{"compound": "Mn7GeN2 (001)", "space_group": "P4/mmm", "method": "r²SCAN+rVV10", "surface formation energy [J/m2]": 1.4}
{"compound": "Ga2Si2O7", "space_group": "P2_1/c", "method": "r2SCAN", "remark": "without LO-TO splitting", "top zone-centre optical mode [cm^-1]": 1197}
{"compound": "MgIn3", "space_group": "Pm-3m", "system": "(111) surface, slab: large", "method": "r2SCAN", "OH adsorption energy using the regularized-restored SCAN (r²SCAN) functional [eV]": -0.74, "OOH adsorption energy using the regularized-restored SCAN (r²SCAN) functional [eV]": 2.81, "ΔEad(OH) − ΔEad(OOH) from DFT with r²SCAN [eV]": -3.55}
{"compound": "Au-Cd compound Au2Cd3", "space_group": "P-3m1", "system": "(10-10) slab", "method": "r2SCAN", "surface formation energy [J/m2]": 0.8}
{"compound": "RbMoSbO6", "space_group": "Ima2", "method": "derived from HSE06, and from the study of self-trapping (r²SCAN, with the carrier's self-interaction removed), with any spin-orbit correction", "calculated energy gap, corrected for any spin-orbit coupling, minus the depth of the self-trapped electron state below the CBM [eV]": 2.41}
{"compound": "MoSBr", "space_group": "F-43m", "method": "HSE06", "calculated band gap [eV]": 1.8}
{"compound": "HfTaN", "space_group": "P-3m1", "method": "r2SCAN", "volumetric mass density [g/cm³]": 14.46, "E_hull (compound itself excluded from the hull) [meV per atom]": 96, "energy of cohesion [eV per atom]": 7.56, "density of states at the Fermi energy [per eV per atom]": 0.18}
{"compound": "Ba3Co10O17 (barium cobalt oxide)", "space_group": "R-3m", "system": "(0001) slab", "method": "r2SCAN", "r²SCAN ΔE_ads(H) [eV]": -0.926}
{"compound": "Ta4SiC2", "space_group": "Cmcm", "system": "niobium dissolved at low concentration", "method": "r2SCAN", "niobium heat of solution [eV]": -1.08, "Nb dissolution enthalpy under solute-saturated conditions [eV]": 0.09, "V(cell with one Nb solute) − V(pristine cell) [Å^3]": 0.6}
{"compound": "D019 WIr3", "expt.": "volume 14.35 Å³/atom (diffraction)", "method": "r2SCAN", "average volume per atom [Å^3/atom]": 14}
{"compound": "PrBi7Ti6O24", "space_group": "P1", "method": "the Hubbard-I limit (on PBEsol, with multiplets scaled to measurement)", "f-ion oxidation state (Hubbard-I)": 3, "Hubbard-I excitation energy for fⁿ → fⁿ⁺¹ + valence-band hole [eV]": 5.2}
{"compound": "Ba2RuO3 (barium ruthenium oxide)", "space_group": "Immm", "method": "r2SCAN", "ΔEf [eV per atom]": -2.2}
{"compound": "Zr3CuS", "space_group": "Cmcm", "method": "r2SCAN", "minimum site-exchange energy of two unlike atoms [eV]": 2.15}
{"compound": "Bi2OS2", "space_group": "C2/m", "expt.": "Bi2OS2 (tetragonal layered, CeOBiS2 type, P4/nmm): band gap 0.99 eV (powder, diffuse reflectance)", "method": "HSE06", "calculated min. direct gap [eV]": 2.16}
{"compound": "LiSr4B3N6", "space_group": "Im-3m", "method": "r2SCAN", "calculated min. direct gap [eV]": 3.49}
{"compound": "Pt-In compound PtIn", "space_group": "P6/mmm", "method": "r²SCAN+rVV10", "volumetric mass density [g/cm³]": 12.70, "energy of cohesion [eV per atom]": 4.96, "density of states at the Fermi energy [per eV per atom]": 0.232}
{"compound": "La5SnSe4 (lanthanum tin selenide)", "space_group": "I4/m", "method": "r²SCAN+rVV10", "G [GPa]": 36, "E [GPa]": 92}
{"compound": "zinc-blende MgTe (110)", "method": "band alignment in G0W0 (on r²SCAN's bands)", "ionization energy (G0W0) [eV]": 7.25, "electron affinity from one-shot GW [eV]": 3.08}
{"compound": "ScMo2Al4", "space_group": "I4/mmm", "system": "(001) surface", "method": "r2SCAN", "WF [eV]": 3.9}
{"compound": "ScTi9N9 (scandium titanium nitride)", "space_group": "P-1", "system": "indium dissolved at low concentration", "method": "r2SCAN", "indium heat of solution [eV]": 3.83, "In dissolution enthalpy under solute-saturated conditions [eV]": 3.93, "V(cell with one In solute) − V(pristine cell) [Å^3]": 5.7}
{"compound": "InGa2AlO6 (indium gallium aluminum oxide)", "space_group": "C2/c", "method": "DD-RSH-CAM with spin-orbit coupling", "calculated band gap [eV]": 5.4}
{"compound": "Sc2MgO (scandium magnesium oxide)", "space_group": "R-3m", "method": "PBEsol", "average volume per atom [Å^3/atom]": 17}
{"compound": "CuRuO4", "space_group": "Cmmm", "method": "r²SCAN+rVV10", "average volume per atom [Å^3/atom]": 10}
{"compound": "Ca2GaSbO6", "space_group": "P21/c", "system": "(012) surface", "method": "r2SCAN", "surface formation energy [J/m2]": 1.6}